DFT results

Crystal & Symmetry & Method & Bulk modulus [GPa] & expt. \\
\hline
tetragonal Be$_{3}$O$_{4}$Zn & I$\bar{4}$2m & r2SCAN & 202 & - \\
monoclinic O$_{4}$Rb$_{2}$W & C2/m & r2SCAN & 29 & - \\
tetragonal InRu$_{2}$Y$_{5}$ & I4/mcm & r2SCAN & 60 & - \\
tetragonal FeGe$_{2}$NiY & I$\bar{4}$m2 & r2SCAN & 117 & - \\
monoclinic FePd$_{6}$ & C2/m & r2SCAN & 185 & - \\
monoclinic Ba$_{2}$Co$_{4}$La$_{2}$O$_{11}$ & P2/m & r2SCAN+U & 139 & - \\
monoclinic CaGe$_{3}$Se$_{4}$ & Pm & r2SCAN & 37 & - \\
hexagonal LuN$_{2}$Nb & P6$_{3}$/mmc & r2SCAN & 261 & - \\
DyRh3B2 & P6/mmm & r2SCAN & 228 & - \\
BaIrAl2 & Cmcm & r2SCAN & 64 & - \\
orthorhombic F$_{4}$Te & P2$_{1}$2$_{1}$2$_{1}$ & r2SCAN+rVV10 & 20 & - \\
orthorhombic Ba$_{3}$GaMg & Cmcm & r2SCAN+rVV10 & 15 & - \\
rhombohedral B$_{2}$Pt$_{7}$Sr$_{3}$ & R$\bar{3}$m & r2SCAN & 139 & - \\
orthorhombic Al$_{6}$MgRu$_{5}$ & Immm & r2SCAN & 186 & - \\
orthorhombic La$_{3}$NiSi$_{3}$ & Imm2 & r2SCAN & 70 & - \\
BaSr2CaTe4 & P2/m & r2SCAN+rVV10 & 36 & - \\
cubic Ba$_{2}$NbO$_{6}$Zr & Fm$\bar{3}$m & r2SCAN & 174 & - \\
MgZn4Al2 & I4/mmm & r2SCAN & 78 & - \\
tetragonal ordered AuGa$_{1.5}$Al$_{0.5}$ & P$\bar{4}$m2 & r2SCAN & 94 & - \\
tetragonal Ni$_{3}$Sc$_{2}$Sr & P4/mmm & r2SCAN & 77 & - \\
ferrobustamite (Ca$_{5}$FeO$_{18}$Si$_{6}$) & - & r2SCAN+U & 106 & - \\
monazite-type BiO$_{4}$P & P2$_{1}$/c & r2SCAN & 108 & bulk modulus 117 GPa (high-pressure powder X-ray diffraction) \\
hexagonal BiInN$_{2}$Sc$_{4}$ & P$\bar{6}$m2 & r2SCAN & 108 & - \\
Co4Si5 & P21/m & r2SCAN & 196 & - \\